According to PBEsol, C2SiZr in P63mc, #186 (remark: doubtful) has a static permittivity of 20.1.
According to PBEsol, AlGaN3Y in P3m1, #156 has a static permittivity of 65.8.
According to PBEsol, Sc2O3 in R-3c (on the lattice of Ga2O3) has a static permittivity of 13.8. As measured, unstrained Sc2O3 (Ia-3) has a static permittivity of 14.
At the PBEsol level, Ca2N3V in C2/c, #15 (+2.25% biaxial (001) strain at constant perpendicular cell length) shows a static permittivity of 18.8.
According to PBEsol, α-CsO4Re in I41/amd, #141 has a static permittivity of 6.6.
According to PBE, Al4As3P in Cm, #8 has a static permittivity of 11.3.
At the PBE level, BrIK2 in P4/mmm, #123 (strained +2.25% in shear between [100] and [001]) shows a static permittivity of 12.3.
According to r2SCAN, O5SnW in Pmc21, #26 (+2% strain along the [001] axis, no transverse cell relaxation) has a static permittivity of 8.0.
At the r2SCAN level, AlGaN2 in P3m1, #156 shows a static permittivity of 9.0.
At the PBEsol level, Al3As2Sb in I-4m2 (remark: doubtful) shows a static permittivity of 12.5.
At the r2SCAN level, NaCl-type MgSe (-0.75% strain applied along the [110] axis) shows a static permittivity of 16.8.
According to PBEsol, MgNb2O6 in P42/mnm has a static permittivity of 56.9. In experiments on MgNb2O6 (Pbcn), the static permittivity is 21.4 (ceramic, microwave frequency).
At the PBE level, Al2AsP in P-4m2, #115 shows a static permittivity of 11.0.
According to PBE, HInO2 in Pmn21, #31 ((001) biaxial strain, ε = -3.6%) has a static permittivity of 11.9.
According to PBEsol, Mg3CdO4 in Pm-3m (at 4.5 GPa) has a static permittivity of 16.1.
According to PBE, 2H-CSi in P63mc, #186 (at 5 GPa) has a static permittivity of 10.4. Experiment gives CSi (phase not stated, 6-layer polytype) at ambient pressure a static permittivity of 9.7 (given for both 3C and 6H polytypes).